Calculated properties

- Ga7Te10 [R32], at 4 GPa: r²SCAN lattice constant a 13.91 Å, lattice constant c 17.48 Å, density 6.001 g/cm³, mean distance to the nearest neighbour 2.565 Å, shortest distance from Te to its first shell of neighbours 2.540 Å, longest distance from Te to its first shell of neighbours 2.644 Å; vs expt.: Ga7Te10 (R32) at ambient pressure: a = 14.323, c = 17.855 Å (diffraction)
- tin sesquioxide (Sn2O3) [Cmcm], in the Pb2O3 lattice: rev-vdW-DF2 mean distance to the nearest neighbour 2.185 Å, mean distance from the Sn site to its first shell of neighbours 2.519 Å
- TiTaN2 [P3m1], biaxially strained by +2.4% in the (0001) plane, cell otherwise fixed: r²SCAN computed band gap 0.00 eV
- InAl3N4 [Pm]: SCAN mean electron effective mass 0.26 m_e
- Co4NiAl5 [P4/m], under biaxial strain of -2.4% in the (001) plane: PBEsol density of states within about 0.2 eV of the Fermi level 0.570 states/eV per atom, spin polarisation near the Fermi level 8.37 %, largest spin moment on one atom 0.127 μB, energy relative to the unstrained cell 8.034 meV/atom, mean in-plane stress, positive in tension -4.067 GPa
- WAsBr, atomically thin sheet, both in-plane lattice constants changed by +2%: PBEsol energy relative to the unstrained cell 8.609 meV/atom, mean in-plane stress, positive in tension 2.228 N/m
- SiGe [P-3m1]: PET-OMAD-S (machine-learned potential) (remark: without LO-TO splitting) highest zone-center phonon frequency 477 cm-1; vs expt.: Si0.5Ge0.5 (diamond-type random alloy, Fd-3m): highest zone-centre phonon = 490 cm⁻¹ (film, 300 K, Raman scattering)
- vacancy-ordered double perovskite Cs2SnCl6 [Fm-3m], +2% biaxial strain in the (001) plane, other dimensions held: PET-OMAD-S+D3(BJ) (machine-learned potential) lowest optical phonon at the zone centre (negative if imaginary) 49.12 cm⁻¹
- HfTi2NbSi8 [Amm2]: PBEsol volume 14.6 Å³/atom
- PtPd2NiSi4 [Pm], under biaxial strain of +2% in the (001) plane: PBE volume 14.8 Å³/atom
- InAl3As4 [P-43m], +2.25% uniaxial strain along [001]: RPBE mean electron effective mass 0.08 m_e
- ScH2Cl [P6/mmm]: PET-OMAD-S (machine-learned potential) shear modulus (Hill average) 30.04 GPa, Young's modulus (Hill average) 79.36 GPa, elastic constant C11 143.8 GPa, elastic constant C12 52.00 GPa, elastic constant C13 -3.34 GPa, elastic constant C33 299.0 GPa
- FePd3Cu3Al [P-4m2], under biaxial strain of +1.6% in the (001) plane: PET-OMat-S (machine-learned potential) energy relative to the unstrained cell 3.186 meV/atom, mean in-plane stress, positive in tension 2.265 GPa
- Ti2Ga [P63/mmc], under uniaxial strain of +2% in the [11-20] direction: PBE mean transverse strain -0.546 %
- CdZnSSe [P3m1]: PBE+D3(BJ) computed band gap 0.57 eV; vs expt.: Cd0.5Zn0.5S0.5Se0.5 (wurtzite, P63mc): band gap = 2.43 eV (film, 300 K, optical transmission)
- rhombohedral aluminum carbide [R-3m], under uniaxial strain of +2% in the [0001] direction: HSEsol computed band gap 2.09 eV; vs expt.: unstrained Al4C3 (R-3m): band gap = 2.0 eV (approximate value)